Calculated properties

crystal  space group  case  expt.  method  remark  calculated E_gap [eV]
scandium niobium vanadium silicide (Sc2NbVSi2)  P-4m2, no. 115  -  -  PBEsol+SOC  -  0.00
SnCSi  Imm2  +2.4% biaxial strain in the (001) plane, other dimensions held  -  r2SCAN meta-GGA  -  0.00
In2Ga2PSbAs2  Pm, no. 6  -  -  HSE06 hybrid DFT  -  0.54
CdAlGaSe3Te  P1, no. 1  +3% (100) biaxial strain  -  HSE06 hybrid DFT  -  2.39
calcium zinc oxide (CaZnO2)  Cmcm, no. 63  -  -  B1WC  -  3.66
CsKLi2ZrSe4  P2, no. 3  -  -  MS1  -  2.97
Zn-Cu-Al compound Zn2CuAl3  P-3m1, no. 164  -  -  r2SCAN meta-GGA  -  0.00
Ge5Si7  P3m1, no. 156  keeping the Sn5Si7 lattice  -  HISS  -  0.68
AlB3N4  P-43m, no. 215  +3% uniaxial deformation along [111], cell otherwise fixed  -  CAM-B3LYP  -  8.27
magnesium zinc oxide (MgZnO2)  C222, no. 21  -  Mg0.5Zn0.5O (alloy): band gap = 4.5 eV (film)  HISS  -  4.68
Li3YAs2  C2/m  -  -  HSE06 hybrid DFT  -  0.64
cadmium zinc selenide (CdZnSe2)  Pmc21, no. 26  -  CdZnSe2 (alloy, F-43m): band gap = 2.1 eV (experimental value quoted from Adachi's 2009 compilation)  DD-r²SCANH  -  2.23
Ge2SO3  Cm, no. 8  -  -  DD-RSH-CAM+SOC  -  2.91
Li2ZnSiSe4  I-4, no. 82  keeping the Li2CdSiSe4 lattice  -  GGA-PBEsol  -  2.42
Li2HgSnSeTe3  Cm, no. 8  -  -  HSE06 hybrid DFT  -  1.26
La-Pd-Zn compound La2PdZn2  C2/m, no. 12  -  -  GGA-PBEsol  -  0.00
SnGeBi2S5  R3m, no. 160  -  -  HSE06 hybrid DFT  doubtful: the gap is so narrow that the bands may be crossed or inverted  0.12
GaAlS2Se  Cm  +2.4% uniaxial strain along [010]  -  GGA-PBEsol  -  1.71
MoPd2  I4/mmm  -  -  r2SCAN meta-GGA  -  0.00
AlB2-type magnesium diboride  P6/mmm, no. 191  -1.5% strain applied along the [11-20] axis  unstrained MgB2 (P6/mmm): band gap = 0 eV (a metal, no gap)  DFT-LDA  -  0.00
Ca4TaNbN6  C2  -  -  HSE06 hybrid DFT  -  2.14
In2Al3P2Sb3  R3m, no. 160  at p = 1 GPa  -  GGA-PBEsol  -  0.00
Ga2Al2NP3  C2, no. 5  -  -  HSE06 hybrid DFT  -  1.73
Sr2Cu2CoO2S2  I4/mmm, no. 139  -  -  GGA-PBEsol  -  0.00